Simulation summary

compound & symmetry & case & lab value & method & V/N [Å3/atom] \\
\hline
InGa5P4As2 & P1 & - & - & DFT (PBEsol) & 21.7 \\
intermetallic Zr6WPt & I4/mmm & at 3 GPa & - & HSE06 hybrid DFT & 20.2 \\
cesium gold iodide Cs2AuI & R-3m & - & - & DFT (PBEsol) & 50.1 \\
magnesium cadmium mercury telluride Mg2Cd2HgTe5 & R3m & -1.2% biaxial strain in the (0001) plane & - & PET-OMat-S (machine-learned potential) & 35.2 \\
In2Si2O7 & C2/m & - & volume = 11.89 Å³/atom (300 K, diffraction) & SOGGA & 12.0 \\
Ag6TeSe6 & R-3m & - & - & HSE06 hybrid DFT & 24.2 \\
wurtzite CdSe & P63mc & -1% uniaxial strain along [1-100] & unstrained CdSe (P63mc): volume = 28.05 Å³/atom (diffraction) & BEEF-vdW & 30.5 \\
intermetallic NbNi3 & Pm-3m & - & NbNi3 (Pmmn): volume = 12.44 Å³/atom (diffraction) & MS1 & 12.0 \\